| Crystal | Symmetry | Case | measured | Method | E_vac − E_VBM [eV] |
|---|---|---|---|---|---|
| monoclinic ordered Ge₀.₅Si₀.₅O₂ | #4 | (001) surface plane, 14.3-Å-thick slab | - | GGA-PBE | 8.07 |
| monoclinic ordered Hf₀.₅Ti₀.₅S₂ | #7 | (010) surface plane, 6.2-Å-thick slab | - | GGA-PBE | 6.61 |
| Pb2ZrTiO6 | Amm2 | (010) surface, 16.1 Å film | - | GGA-PBE | 5.31 |
| tetragonal YSc₂InN₄ | #119 | (100) surface plane, 4.6-Å-thick slab | - | GGA-PBEsol | 3.61 |
| BiSbTe₃ | - | nanosheet | - | r²SCAN | 5.37 |
| orthorhombic GeS | #62 | nanosheet, thickness 1 layer | GeS (orthorhombic (GeS-type, Pnma)): ionisation energy 5.7 eV (photoemission) | optB86b-vdW | 5.06 |
| beta-Ga2O3 | C2/m | (100) surface, 12.1 Å film | - | GGA-PBEsol | 7.09 |
| diamond-cubic Ge | - | (111) surface plane, H-terminated 13.3 Å slab | - | GGA-PBE | 4.47 |
| tetragonal CdCl₂ | #115 | nanosheet, 3-layer-thick film | - | r2SCAN+D3(BJ) | 8.20 |
| β-Sn₃N₄ | #176 | (0001) surface plane, 6.9-Å-thick slab | Sn3N4 (Fd-3m): ionisation energy 5.9 eV (film) | LAK | 6.11 |
| trigonal InGa₂As₂Sb | #156 | (112̄0) surface plane, 4.3-Å-thick slab | - | HSE06+D3(BJ) | 5.52 |
| TiO2-II | Pbcn | (001) surface, 7.3 Å film | TiO2 (P42/mnm): ionisation energy 7.57 eV (single crystal, (001) face, UPS work function plus XPS valence-band edge) | HSE | 7.70 |